Simulation summary

| formula | space group | system | theory | remark | result | measured |
|---|---|---|---|---|---|---|
| AgO | P42/mmc | +0.8% biaxial strain in the (001) plane | PBE | - | density of states within about 0.2 eV of the Fermi level 0.430 states/eV per atom; mean Fermi velocity 3.637 10⁵ m/s; energy relative to the unstrained cell 0.653 meV/atom; mean in-plane stress, positive in tension 0.810 GPa | - |
| hexagonal manganese telluride | - | - | revTPSS | not the ground state | density of states within about 0.2 eV of the Fermi level 0.556 states/eV per atom; mean Fermi velocity 4.525 10⁵ m/s; spin polarisation near the Fermi level 12.82 %; largest spin moment on one atom 3.885 μB | ordered moment = 4.8 μB (hexagonal NiAs type, for Mn, neutron diffraction) |
| hexagonal ordered Hf$_{0.5}$Zr$_{0.5}$ | P$\bar{6}$m2 | (0001)-plane biaxial strain: +2% | PBE | - | density of states within about 0.2 eV of the Fermi level 0.872 states/eV per atom; mean Fermi velocity 3.192 10⁵ m/s | - |
| monoclinic FeCo$_{2}$NiB$_{4}$ | Pm | at 16 gigapascals | PBE | doubtful | density of states within about 0.2 eV of the Fermi level 0.254 states/eV per atom | - |
| cubic S (sulfur) | Pm$\bar{3}$m | at 4.5 gigapascals | LAK | - | density of states within about 0.2 eV of the Fermi level 0.396 states/eV per atom; mean Fermi velocity 15.89 10⁵ m/s | - |
| rhombohedral SbWAs$_{3}$ | R$\bar{3}$c | - | PBE | - | density of states within about 0.2 eV of the Fermi level 0.485 states/eV per atom | - |
| Hf2MoCN2 | P3m1, trigonal | -0.5% (0001) biaxial strain | PBEsol | - | density of states within about 0.2 eV of the Fermi level 0.345 states/eV per atom; energy relative to the unstrained cell 0.903 meV/atom; mean in-plane stress, positive in tension -2.365 GPa | - |
| trigonal Ga$_{2}$InN$_{3}$ | P$\bar{3}$m1 | lattice parameters set to Sc$_{2}$InN$_{3}$ values | AM05 | doubtful | density of states within about 0.2 eV of the Fermi level 0.068 states/eV per atom | - |